trirutile iron(II) tantalate, moments aligned ferromagnetically by DFT-PBEsol → volume 11.5 Å³/atom; vs measured: FeTa2O6 (P42/mnm): volume = 11.58 Å³/atom (diffraction)
trigonal BeZnS2 (No. 156), +1.5% isotropic strain within the (0001) plane by DFT-PBE (remark: without LO-TO splitting) → top optical phonon 546 cm-1
GeBiSbS4, two-dimensional crystal, in-plane ε_xx = ε_yy = +1% by DFT-PBEsol (remark: doubtful) → electron affinity 5.23 eV
rhombohedral Li2TaNbO6 (No. 146) by DFT-PBEsol → hole mass (harmonic mean over directions) 2.063 m_e
rhombohedral PbBi6Te10 (No. 166), -1.5% isotropic strain within the (0001) plane by PBE+D3(BJ) → strain normal to the (0001) plane 1.707 %
spinel magnesium gallate (No. 227) by DFT-PBE → volume 11.0 Å³/atom
tetragonal PtAgCu2 (No. 123) by MS2 (remark: doubtful) → mean Fermi velocity 8.236 10⁵ m/s
B2 ScRu, at p = 6 GPa by DFT-PBEsol → volume 15.4 Å³/atom; vs measured: ScRu (Pm-3m) at ambient pressure: volume = 16.43 Å³/atom (diffraction)